Measurements on CaTiO3 (Pnma) find a volume of 11.18 Å³/atom (diffraction). We ran PBEsol+U on CaTiO$_3$ (space group R$\bar{3}$, rhombohedral) and found that its volume is 12.2 Å³ per atom.
We ran PET-OMAD-S (machine-learned potential) on PbSnSTe (space group R3m) and found that its volume is 28.3 Å³ per atom.
In the lab, Sb2S3 (Pnma) shows a volume of 24.38 Å³/atom (293 K, diffraction). We ran DFT (LDA) on Sb$_2$S$_3$ (space group R$\bar{3}$m, rhombohedral) and found that its volume is 22.7 Å³ per atom.
When Al$_2$TeSe (space group R3m, rhombohedral) is calculated with PET-MAD-S 1.6+D3(BJ) (machine-learned potential), the volume is 28.1 Å³ per atom.
When BaSr$_2$Ti$_3$O$_9$ (space group P3m1, trigonal) is calculated with DFT-PBE, the volume is 12.7 Å³ per atom.
When WSSe (space group R3m, rhombohedral) is calculated with DFT (LDA), the volume is 18.3 Å³ per atom.
We ran SevenNet-0 (machine-learned potential) on Ga2PAs (space group P3m1) and found that its volume is 22.2 Å³ per atom.
We ran DFT-PBE on In$_2$GaP$_2$Sb (space group P3m1, trigonal) and found that its volume is 27.7 Å³ per atom.